According to PBEsol, MoPdS$_{4}$ (No. 74) has a cell parameter a of 6.444 angstrom, a cell parameter along the b axis of 7.213 angstrom, a lattice parameter c of 9.848 angstrom, a mass density of 4.797 g cm⁻³ and a mean distance to the closest neighbouring atom of 2.388 angstrom. According to PBE, GeO$_{8}$Si$_{2}$Sn (No. 5) (-2% uniaxial strain along [100]) has a cell parameter a of 7.127 angstrom, a cell parameter along the b axis of 7.291 angstrom, a lattice parameter c of 7.372 angstrom, a mass density of 3.255 g cm⁻³, a mean distance to the closest neighbouring atom of 1.684 angstrom and a shortest center-to-vertex distance in the O coordination polyhedron of 1.647 angstrom. Measurements on unstrained BiI3 (P-3) find a = 7.498, c = 20.676 Å (diffraction). Measurements on unstrained BiI3 (R-3) find a density of 5.64 g/cm³ (printed as specific gravity). At the PBE+D3(BJ) level, BiI3 (P-3) (+3.6% biaxial strain in the (0001) plane) shows a cell parameter a of 7.779 angstrom, a lattice parameter c of 21.94 angstrom, a mass density of 5.109 g cm⁻³, a mean distance to the closest neighbouring atom of 3.101 angstrom, a shortest center-to-vertex distance in the Bi coordination polyhedron of 3.099 angstrom and a longest Bi–X distance (X = first-shell neighbor) of 3.122 angstrom. According to PBE+U, FeK$_{2}$O$_{6}$S$_{2}$ (No. 12) has a cell parameter a of 9.433 angstrom, a cell parameter along the b axis of 5.453 angstrom, a lattice parameter c of 6.979 angstrom and an angle between the a and c axes of the conventional cell of 116.9 °. According to PBE, CGa$_{2}$S (No. 156) (remark: doubtful) has a cell parameter a of 3.536 angstrom, a mean distance to the closest neighbouring atom of 2.107 angstrom, a shortest center-to-vertex distance in the S coordination polyhedron of 2.373 angstrom and a longest S–X distance (X = first-shell neighbor) of 2.373 angstrom. At the PBEsol level, ordered PtGe$_{0.25}$Si$_{0.75}$ (No. 6) (+1% uniaxial strain along [100]) shows a cell parameter a of 5.686 angstrom, a cell parameter along the b axis of 3.613 angstrom, a lattice parameter c of 5.945 angstrom, a mass density of 12.74 g cm⁻³, a mean distance to the closest neighbouring atom of 2.434 angstrom and a shortest center-to-vertex distance in the Ge coordination polyhedron of 2.507 angstrom. Experiment gives KY2CuS4 (Cmcm) a = 3.947, b = 13.345, c = 13.668 Å (153 K, X-ray diffraction, on the paper's own axes). According to PBEsol, KY2CuS4 (Cmcm) has a cell parameter a of 3.900 angstrom, a cell parameter along the b axis of 13.32 angstrom, a lattice parameter c of 13.52 angstrom, a mass density of 3.866 g cm⁻³ and a mean distance to the closest neighbouring atom of 2.552 angstrom. According to PBE+U, CrO$_{7}$Rb$_{6}$Ti (No. 7) has a cell parameter a of 6.935 angstrom, a cell parameter along the b axis of 9.650 angstrom, a lattice parameter c of 11.81 angstrom and an angle between the a and c axes of the conventional cell of 124.0 °. When ZnS (F-43m) is measured, a = 5.41 Å (cubic, 300 K) and the density is 4.1 g/cm³ (sphalerite). At the PBEsol level, sphalerite (zinc sulfide) shows a cell parameter a of 5.355 angstrom, a mass density of 4.215 g cm⁻³, a mean distance to the closest neighbouring atom of 2.319 angstrom, a shortest center-to-vertex distance in the S coordination polyhedron of 2.319 angstrom and a longest S–X distance (X = first-shell neighbor) of 2.319 angstrom. At the PBEsol level, TiW4 (Fmmm) (-1.6% biaxial strain in the (001) plane) shows a cell parameter a of 3.096 angstrom, a cell parameter along the b axis of 4.407 angstrom, a lattice parameter c of 22.58 angstrom, a mass density of 16.89 g cm⁻³, a mean distance to the closest neighbouring atom of 2.693 angstrom and a shortest center-to-vertex distance in the W coordination polyhedron of 2.693 angstrom. According to PBE, Ba$_{3}$O$_{9}$TaTi$_{2}$ (No. 123) has a cell parameter a of 4.067 angstrom, a lattice parameter c of 12.30 angstrom, a mass density of 6.797 g cm⁻³, a mean distance to the closest neighbouring atom of 2.172 angstrom, a shortest center-to-vertex distance in the O coordination polyhedron of 1.970 angstrom and a longest O–X distance (X = first-shell neighbor) of 2.179 angstrom. According to r2SCAN, Ga$_{2}$InN$_{5}$Sc$_{2}$ (No. 160) has a cell parameter a of 3.153 angstrom, a lattice parameter c of 37.92 angstrom, a mass density of 6.319 g cm⁻³ and a mean distance to the closest neighbouring atom of 2.197 angstrom. According to r2SCAN, ordered AlW$_{0.5}$Mo$_{0.5}$ (No. 12) (+1% biaxial strain in the (001) plane) has a cell parameter a of 5.488 angstrom, a cell parameter along the b axis of 8.622 angstrom, a lattice parameter c of 2.712 angstrom, a mass density of 9.020 g cm⁻³, a mean distance to the closest neighbouring atom of 2.701 angstrom and a shortest center-to-vertex distance in the W coordination polyhedron of 2.701 angstrom. According to r2SCAN, BaO$_{6}$SrZr$_{2}$ (No. 123) (at 3 GPa) has a cell parameter a of 5.876 angstrom, a lattice parameter c of 4.153 angstrom, a mass density of 5.830 g cm⁻³, a mean distance to the closest neighbouring atom of 2.247 angstrom, a shortest center-to-vertex distance in the Ba coordination polyhedron of 2.938 angstrom and a longest Ba–X distance (X = first-shell neighbor) of 2.955 angstrom. When Ag3AsSe3 (R3c) at ambient pressure is measured, a = 11.299, c = 8.759 Å (diffraction). According to r2SCAN, Ag$_{3}$AsSe$_{3}$ (No. 161) (at 6 GPa) has a cell parameter a of 11.10 angstrom, a lattice parameter c of 8.142 angstrom, a mass density of 7.285 g cm⁻³, a mean distance to the closest neighbouring atom of 2.470 angstrom, a shortest center-to-vertex distance in the Ag coordination polyhedron of 2.537 angstrom and a longest Ag–X distance (X = first-shell neighbor) of 2.797 angstrom. According to r2SCAN, Cu$_{4}$Ge$_{2}$Hf$_{3}$ (No. 189) (+2.4% uniaxial strain along [11-20]) has a cell parameter a of 6.354 angstrom, a lattice parameter c of 3.934 angstrom, a mass density of 11.14 g cm⁻³, a mean distance to the closest neighbouring atom of 2.517 angstrom, a shortest center-to-vertex distance in the Hf coordination polyhedron of 2.609 angstrom and a longest Hf–X distance (X = first-shell neighbor) of 3.393 angstrom. According to PBE+U, Be$_{15}$Gd$_{6}$Pd$_{8}$ (No. 225) has a cell parameter a of 11.94 angstrom. At the PBE level, Si$_{2}$TiV (No. 65) (at 8 GPa) shows a cell parameter a of 3.426 angstrom, a cell parameter along the b axis of 4.153 angstrom, a lattice parameter c of 7.388 angstrom, a mass density of 4.896 g cm⁻³, a mean distance to the closest neighbouring atom of 2.494 angstrom and a shortest center-to-vertex distance in the Ti coordination polyhedron of 2.570 angstrom. According to PBE+U, Au$_{8}$CoEu$_{2}$ (No. 123) has a cell parameter a of 4.056 angstrom and a lattice parameter c of 15.06 angstrom. Measurements on TaSi2 (P6422) find a = 4.77, c = 6.55 Å (C40) and a density of 9.08 g/cm³. At the PBEsol level, C40 tantalum disilicide shows a cell parameter a of 4.765 angstrom, a lattice parameter c of 6.555 angstrom, a mass density of 9.166 g cm⁻³, a mean distance to the closest neighbouring atom of 2.566 angstrom, a shortest center-to-vertex distance in the Si coordination polyhedron of 2.550 angstrom and a longest Si–X distance (X = first-shell neighbor) of 3.312 angstrom. At the PBE level, MnCoNi6 (P4/mmm) (+3% biaxial strain in the (001) plane) shows a cell parameter a of 3.651 angstrom, a lattice parameter c of 6.881 angstrom, a mass density of 8.437 g cm⁻³, a mean distance to the closest neighbouring atom of 2.493 angstrom, a shortest center-to-vertex distance in the Ni coordination polyhedron of 2.478 angstrom and a longest Ni–X distance (X = first-shell neighbor) of 2.582 angstrom. According to PBEsol, ordered Sc$_{0.5}$In$_{0.5}$N (No. 123) (-1.5% uniaxial strain along [001]) has a cell parameter a of 3.228 angstrom, a lattice parameter c of 4.531 angstrom, a mass density of 6.606 g cm⁻³, a mean distance to the closest neighbouring atom of 2.266 angstrom, a shortest center-to-vertex distance in the In coordination polyhedron of 2.266 angstrom and a longest In–X distance (X = first-shell neighbor) of 2.282 angstrom. At the r2SCAN+D3(BJ) level, ordered GaTe$_{0.75}$Se$_{0.25}$ (No. 156) (+1% uniaxial strain along [0001]) shows a cell parameter a of 3.994 angstrom, a lattice parameter c of 16.90 angstrom, a mass density of 5.269 g cm⁻³, a mean distance to the closest neighbouring atom of 2.523 angstrom, a shortest center-to-vertex distance in the Se coordination polyhedron of 2.534 angstrom and a longest Se–X distance (X = first-shell neighbor) of 2.534 angstrom. When unstrained MnGeO3 (orthopyroxene (enstatite type), Pbca) is measured, the density is 4.777 g/cm³ (X-ray lattice constants). At the PBE level, MnGeO3 (R3c) (-1.2% biaxial strain in the (0001) plane) shows a cell parameter a of 5.135 angstrom, a lattice parameter c of 13.45 angstrom, a mass density of 5.694 g cm⁻³, a mean distance to the closest neighbouring atom of 1.935 angstrom, a shortest center-to-vertex distance in the O coordination polyhedron of 1.901 angstrom and a longest O–X distance (X = first-shell neighbor) of 2.295 angstrom.